formula  space group  experiment  theory  bulk modulus B [GPa]
TlW2O6  Cmmm  -  r²SCAN  110
Hf4Pt4InSb3  P-43m  -  r²SCAN  142
Na3Ru4O12  R-3, No. 148  -  r²SCAN  74
Ta2Se3  P21/m  -  r²SCAN  71
ordered SrTe0.5Se0.5  R-3m, No. 166  -  r2SCAN+rVV10  41
Y2NF3  I-42d, No. 122  -  r2SCAN+rVV10  128
CsNi2Si2  I4/mmm, No. 139  -  r²SCAN  35
Li6Ca2Rh6As7  P-6, No. 174  -  r2SCAN+rVV10  102
AuReN2  P6_3/mmc, No. 194  -  r²SCAN  275
NiGaS2Cl  R3m, No. 160  -  r2SCAN+rVV10  44
DyPaO4  P4_2/mmc, No. 131  -  r²SCAN  215
KCu2PaSe4  C2/m  -  r²SCAN  28
K2Sn2W3O12  I2_13, No. 199  -  r²SCAN  19
Sr2Mg2CuAs3  P6_3/mmc, No. 194  -  r2SCAN+rVV10  58
Y4Zr5W2C8  P2/m, No. 10  -  r²SCAN  139
Sc2Hf3B2C4  Cmcm  -  r²SCAN  193
Mg3Pt6Ga2Pb  I4/mmm, No. 139  -  r²SCAN  80
MgIn10Se16  P-4m2, No. 115  -  r2SCAN+rVV10  52
Li3BiZn2O6  P3112  -  r2SCAN+rVV10  112
Nb15WC16  Im-3m, No. 229  -  r²SCAN  317
RbNa2Pd3P2  R-3m, No. 166  -  r²SCAN  42
ordered In0.75Al0.25As  P-43m, No. 215  -  r2SCAN+rVV10  64
BeAl2C2  P-4m2  -  r²SCAN  169
Ba2Y2O5  Pnma  -  r²SCAN  89
CsCu3Co4Ge2O12  P321, No. 150  -  r2SCAN+U  97
beta-NaFeO2-type CdGeN2  -  -  r²SCAN  163
HfIrZn  Cmcm, No. 63  -  r²SCAN  181
BaPtSb  P-6m2, No. 187  -  r²SCAN  64
FeSb2Se4  C2/m  -  r2SCAN+rVV10  31
BaLaMgSbO6  Pc, No. 7  -  r²SCAN  134
cubic BaSnO3  -  bulk modulus 145.8 GPa (polycrystal, 95% dense, ultrasonic pulse-echo)  GGA-PBEsol  151
Mg2Be2Te3Se  C2  -  r2SCAN+rVV10  52